With PBEsol, we obtain for an ultrathin sheet of SnGe4S7Se3 (remark: doubtful) a conduction band minimum below the vacuum level of 5.7 eV.
With PBE+D3(BJ), we obtain for rock-salt LiCl (001) in Fm-3m, #225 (12.7-Å-thick slab) a conduction band minimum below the vacuum level of 0.5 eV.
Calculations on Hf2N2O (001) in C2/c, #15 (4.8-Å-thick slab) with PBE0@PBE yield a conduction band minimum below the vacuum level of 1.5 eV.
With PBE, we obtain for the (110) surface of InN in F-43m (8.9 Å film) a conduction band minimum below the vacuum level of 4.7 eV. Experimentally, InN (P63mc) has an electron affinity of 5.7 eV.
Calculations on a sheet of HfPtS4 in P2/m (2 layers) with PBE+D3(BJ) (remark: doubtful: the cells may differ in a second way, such as a distortion that only some of them made, so their differences needn't come from the stated change) yield a conduction band minimum below the vacuum level of 5.2 eV.
Calculations on an ultrathin sheet of Sn2Ge2Se3Te in Pm, #6 (2-layer) with PBE0@PBE (remark: doubtful) yield a conduction band minimum below the vacuum level of 3.4 eV.
With PBE+D3(BJ), we obtain for ordered MgS0.6Se0.4 (11-20) in R3m, #160 (6.2-Å-thick slab) a conduction band minimum below the vacuum level of 2.9 eV.
With PBEsol, we obtain for AlGaNAs (11-20) in P3m1, #156 (5.3-Å-thick slab) a conduction band minimum below the vacuum level of 4.2 eV.
With optB86b-vdW, we obtain for ordered Si0.25Ge0.75 (010) in Imm2, #44 (slab thickness 19.6 Å, H-passivated) a conduction band minimum below the vacuum level of 4.2 eV.
Calculations on an ultrathin sheet of B2O3 in R-3c, #167 (number of layers: 1) with rev-vdW-DF2 yield a conduction band minimum below the vacuum level of 2.0 eV.
With PBEsol, we obtain for ordered AlP0.75As0.25 (11-20) in R3m, #160 (5.9-Å-thick slab) a conduction band minimum below the vacuum level of 5.2 eV.
Calculations on a sheet of Pt2TeS3 with rSCAN yield a conduction band minimum below the vacuum level of 4.5 eV.
Calculations on a (10-10) film of Sc2GaN3 (about 8 Å thick ({211} on the underlying cubic axes), with Al for the outermost Sc) with PBEsol yield a conduction band minimum below the vacuum level of 4.6 eV.
Calculations on CaHF (110) in F-43m, #216 (11.5-Å-thick slab) with PBEsol yield a conduction band minimum below the vacuum level of 0.9 eV.
With PBEsol, we obtain for a sheet of In2Ga2Se3S (remark: doubtful) a conduction band minimum below the vacuum level of 4.5 eV.
Calculations on ordered Ga0.5Al0.5As (11-20) in P3m1, #156 (10.0-Å-thick slab) with PBE yield a conduction band minimum below the vacuum level of 3.9 eV.
Calculations on Bi_Sb in a sheet of SnSb2Te4 (1 in every 8 substituted) with PBEsol yield a conduction band minimum below the vacuum level of 4.3 eV.
With PBEsol, we obtain for Sc2OSSe (11-20) in P63mc, #186 (5.3-Å-thick slab) a conduction band minimum below the vacuum level of 3.6 eV.
Calculations on an ultrathin sheet of ZrSSe in P3m1, #156 (3-layer) with PBE+D3(BJ) yield a conduction band minimum below the vacuum level of 5.3 eV.
Calculations on the (010) surface of Al4P2AsSb in Cm (10.1 Å film) with PBE+D3(BJ) yield a conduction band minimum below the vacuum level of 4.5 eV.
Calculations on ordered In0.6Al0.4As (11-20) in R3m, #160 (4.2-Å-thick slab) with r²SCAN yield a conduction band minimum below the vacuum level of 3.5 eV.
Calculations on AlGaIn2Sb4 (010) in Cm, #8 (9.1-Å-thick slab) with PBE yield a conduction band minimum below the vacuum level of 3.9 eV.
With optB86b-vdW, we obtain for an ultrathin sheet of 2H beta-GaSe (3-layer) a conduction band minimum below the vacuum level of 4.3 eV. When GaSe (phase not stated) is measured, the electron affinity is 3.35 eV.
With r²SCAN, we obtain for the (110) surface of zinc-blende CdS in F-43m (10.3 Å film) a conduction band minimum below the vacuum level of 4.2 eV. Experiment gives CdS (P63mc) an electron affinity of 4.8 eV (single crystal, photoemission).
With PBE, we obtain for TlSe (101) in I4/mcm, #140 (10.3-Å-thick slab) (remark: doubtful: the cells may differ in a second way, such as a distortion that only some of them made, so their differences needn't come from the stated change) a conduction band minimum below the vacuum level of 4.3 eV.
With HSE06, we obtain for an ultrathin sheet of BiSbI6 in R3, #146 (number of layers: 1) a conduction band minimum below the vacuum level of 3.8 eV.
Calculations on In3PAs2 (11-20) in P3m1, #156 (6.4-Å-thick slab) with PBE yield a conduction band minimum below the vacuum level of 4.4 eV.
With HSE06, we obtain for a sheet of InTe in P63/mmc (1 layer) a conduction band minimum below the vacuum level of 3.6 eV.
Calculations on xenotime YPO4 (110) in I41/amd, #141 (7.3-Å-thick slab) with LDA yield a conduction band minimum below the vacuum level of 3.0 eV.
Calculations on the (0001) surface of InGaO3 in R-3 (18.6 Å film) with HSE06@PBE yield a conduction band minimum below the vacuum level of 3.9 eV.
Calculations on B1 BaSe (001) (6.6-Å-thick slab) with TPSS yield a conduction band minimum below the vacuum level of 2.0 eV. When BaSe (cubic, Fm-3m) is measured, the electron affinity is 0.95 eV (298 K).
Calculations on an ultrathin sheet of HfSSe with HSE06 yield a conduction band minimum below the vacuum level of 4.9 eV.